Within HSE06+D3, triclinic C₅H₆N₂O₅ in P-1 (4 GPa) is found to have a calculated smallest direct gap of 3.647 eV.

CrSn12 in Im-3 was studied in AM05, where its energy of formation equals 0.08 eV per atom.

NaAs3O4I2 in Amm2 (at 8 GPa) was studied in DFT (PBEsol), where its calculated smallest direct gap equals 1.638 eV.

Within DFT (PBEsol), monoclinic gadolinium niobate in C2/c ([010] axis strained uniaxially by +2%) is found to have a lattice constant a of 7.029 Å, a lattice constant b of 11.25 Å, a lattice constant c of 5.061 Å, a density of 6.918 g/cm³, a mean distance to the nearest neighbour of 1.955 Å and a shortest distance from Gd to its first shell of neighbours of 2.318 Å. As measured, GdNbO4 (C2/c) has b = 11.09 Å (diffraction, on the paper's own axes).

Within DFT (PBEsol), cubic La₃Cu₃Sb₄ in I-43d (2 GPa) is found to have an onset of strong absorption (10 per μm) of 1.108 eV, a reflectance at 589 nm of 54.49 %, a refractive index at 589 nm of 4.589, an extinction coefficient at 589 nm of 3.016, a refractive index at 193 nm of 1.236 and an extinction coefficient at 193 nm of 2.213.

Within HSE06 hybrid DFT, Ge2SbTe2Se in Pm is found to have a calculated band gap of 0.00 eV.

tetragonal MoAl₄ in I4/m was studied in DFT (PBEsol), where its volume equals 15.1 Å³ per atom.

K3TaSeTe3 in R3m (-0.5% uniaxial strain along [0001]) was studied in HSE06 hybrid DFT, where its calculated smallest direct gap equals 2.069 eV and its hole mass (harmonic mean over directions) equals 0.706 m_e.

Within r2SCAN meta-GGA, Ga3In4As4Sb3 in R3m is found to have a volume of 28.7 Å³ per atom.

Au4Hf2Se5S in Pm was studied in PET-OMat-S (machine-learned potential) (remark: without LO-TO splitting), where its top optical phonon equals 312 cm⁻¹.

triclinic SnTeS₄ in P-1 ((100) biaxial strain, ε = -0.5%) was studied in revM11, where its calculated smallest direct gap equals 5.978 eV.

hexagonal CaCdOS in P6₃mc (+1.5% strain along [0001], no Poisson relaxation) was studied in SCAN, where its mean electron mass equals 0.28 electron masses.

monoclinic Li₂CdGeSe₂Te₂ in C2 was studied in r2SCAN meta-GGA, where its volume equals 28.2 Å³ per atom.

rhombohedral MnRu₂Ga in R-3m ((10-10) biaxial strain, ε = +0.75%) was studied in DFT (PBEsol), where its density of states within about 0.4 eV of the Fermi level equals 0.478 states/eV per atom, its largest spin moment on one atom equals 2.548 μB, its energy relative to the unstrained cell equals 2.193 meV/atom and its mean in-plane stress, positive in tension equals 3.547 GPa.

trigonal CsLaCdCl₆ in P312 was studied in r2SCAN0, where its calculated smallest direct gap equals 6.657 eV.

monoclinic Mg₂TeO₅ in C2/c was studied in DFT (PBEsol), where its mean electron mass equals 0.41 electron masses.